Computed values

Q: What does MS-B86bl give for Ru2AgCu5 (space group P3m1) (-1.5% uniaxial strain along [0001])?
A: The volume is 12.8 Å^3/atom.

Task: estimate the PET-MAD-S 1.6+D3(BJ) (machine-learned potential) result for Li5HF4 (space group R-3m) (+3% (0001) biaxial strain).
Answer: volume 8.2 Å^3/atom

Task: estimate the DFT-PBEsol result for Y3Pd2In3 (space group P-62m) (-1.6% biaxial strain in the (0001) plane).
Answer: volume 22.4 Å^3/atom

Q: What does SOGGA give for CaAu4In2Sn (space group R-3m)?
A: The volume is 20.4 Å^3/atom.

Task: estimate the DFT (LDA) result for ordered MnGe0.5Sn0.5 (space group P4/mmm) (remark: not the ground state; doubtful: it relaxed to a cell whose proportions differ from the given one's by over 8%).
Answer: volume 13.4 Å^3/atom

Task: estimate the DFT-PBEsol result for Cu2GeTe3 (space group Imm2).
Answer: volume 26.2 Å^3/atom

Task: estimate the PET-OMAD-S (machine-learned potential) result for ScCd2CuTe4 (space group Ama2).
Answer: volume 31.8 Å^3/atom

Q: What does PET-OMAD-S+D3(BJ) (machine-learned potential) give for TlGeS3 (space group P-31m)?
A: The volume is 21.3 Å^3/atom.

Q: What does BEEF-vdW give for TaW2 (space group P63/mmc)?
A: The volume is 17.6 Å^3/atom.

Task: estimate the MACE-MPA-0+D3(BJ) (machine-learned potential) result for Sb2OS2 (space group C2/m).
Answer: volume 21.3 Å^3/atom
In the lab, Sb2OS2 (P-1) shows a volume of 21.36 Å³/atom (diffraction).

Task: estimate the SevenNet-0 (machine-learned potential) result for CoFe2B2 (space group Immm) (under 5 GPa pressure).
Answer: volume 8.5 Å^3/atom

Task: estimate the DFT-r2SCAN result for ordered Zr0.75Ti0.25S2 (space group P-43m).
Answer: volume 20.2 Å^3/atom